tetragonal Co2B [I4/mcm], under biaxial strain of +2% in the (001) plane / DFT (LDA) (remark: doubtful) / net spin moment 0.5 μ_B/atom; vs measured: unstrained Co2B (I4/mcm): saturation moment per atom 0.507 μB (printed per 3d atom)
triclinic GeSiO4 [P1], P1 ordering, 25% unlike pairs / PBEsol+D3(BJ) (remark: doubtful: it includes the strain energy of another functional's geometry) / E_rel (reference: C2 ordering, 75% unlike pairs) -7.738 meV atom⁻¹
Pt2In3Ga [P-4m2], at 3 GPa / revPBE / density of states N(E) averaged over approximately EF ± 0.2 eV 0.406 states/eV per atom
rhombohedral BaTiO3, under biaxial strain of +3% in the (0001) plane / PET-OMAD-S (machine-learned potential) / elastic strain energy 20.09 meV atom⁻¹ / mean in-plane normal stress in the tension-positive convention 7.796 GPa
monoclinic V2O5 [Cm] / SevenNet-l3i5 (machine-learned potential) / volume per atom 13 Å3/atom; vs measured: V2O5 (Pmmn): volume 12.65 Å³/atom (diffraction)
L12 Cu3Ag [Pm-3m], +1% biaxial strain in the (001) plane / PET-OMat-S (machine-learned potential) / minimum optical phonon frequency ω_min at the Γ point (imaginary modes negative) 114.3 1/cm
monoclinic Y2Al2GeSi [C2/m], under biaxial strain of -1.5% in the (100) plane / DFT-PBE / longest Si–neighbour distance in the first coordination sphere 3.048 angstrom / out-of-plane strain ε⊥ for the (100) orientation 0.634 %
rhombohedral GaAlO3 [R3c] / PW91 / electron band mass 0.35 m_0
K2CdHgCl6 [P4/mmm], at 1.5 GPa / hybrid DFT (HSE06) / calculated Eg (direct) 3.165 eV
In2AlAsSb2 [P3m1], on the lattice of Ga2AlAsSb2 / DFT-PBEsol / mean NN distance 2.562 angstrom / average distance from the In site to its 4 nearest neighbors 2.642 angstrom
CsAg3S2 [C2/m] / DFT-PBEsol / calculated electronic band gap 0.4 eV
monoclinic MgTiO3 [C2/m] / rigid-ion Morse (force field) (remark: doubtful: it relaxed to a cell whose proportions differ from the given one's by over 8%) / volume per atom 12 Å3/atom; vs measured: MgTiO3 (R-3): volume 10.25 Å³/atom (diffraction)
orthorhombic FeCo3 [Pmm2], under biaxial strain of -1% in the (010) plane / DFT-PBE / unit-cell parameter a 2.484 angstrom / b 4.138 angstrom / lattice parameter c 4.269 angstrom / mass density 8.804 g cm⁻³ / mean NN distance 2.462 angstrom / shortest Fe nearest-neighbour distance 2.469 angstrom
Rb2Ni3S4 [Fmmm], -2.25% uniaxial strain along [010] / vdW-DF-cx (remark: doubtful) / hole conductivity effective mass (directional harmonic mean) 2.083 m_0
tetragonal KAlF4 [I-4m2], applied [100]–[001] shear of +4.5% / DFT-PBE / elastic strain energy 0.189 meV atom⁻¹ / shear stress τ 0.072 GPa
InSbSeTe2, two-dimensional (2D) nanosheet / HSE03 (remark: doubtful) / CBM depth below vacuum 4.1 eV
cubic YGa3 [Pm-3m] / WC / density of states N(E) averaged over approximately EF ± 0.2 eV 0.400 states/eV per atom
tetragonal InTiCN [P4/mmm] / rSCAN / density of states N(E) averaged over approximately EF ± 0.2 eV 0.286 states/eV per atom / average vF 5.467 10⁵ m/s
rhombohedral AlBiFe2O6 [R3], [0001] axis strained uniaxially by +1.5% / DFT-PBEsol / net spin moment 0.0 μ_B/atom
beta-SnSe, under biaxial strain of +1% in the (010) plane / rev-vdW-DF2 / elastic strain energy 1.942 meV atom⁻¹ / mean in-plane normal stress in the tension-positive convention 1.169 GPa
zinc-blende GaP [F-43m] / DFT (LDA) / volume per atom 20 Å3/atom; vs measured: volume 20.24 Å³/atom (diffraction)
orthorhombic TiTaSiGe [Pmmm], [100] axis strained uniaxially by -2% / AM05 / density of states N(E) averaged over approximately EF ± 0.2 eV 0.474 states/eV per atom
CuO [P63mc] / DFT (LDA) / elastic constant C13 157.1 GPa / elastic constant C33 305.7 GPa / elastic constant C44 19.90 GPa / polycrystalline Poisson's ratio ν (Hill average) 0.436 / polycrystalline longitudinal elastic wave velocity vl 5.603 km s⁻¹ / aggregate shear-wave velocity VS 1.892 km s⁻¹; vs measured: CuO (C2/c): Poisson's ratio 0.31 (polycrystal, measured elastic data extrapolated to full density)
Y2CdS4 thiospinel, under biaxial strain of -1.5% in the (001) plane / PET-OMat-S (machine-learned potential) / volume per atom 25 Å3/atom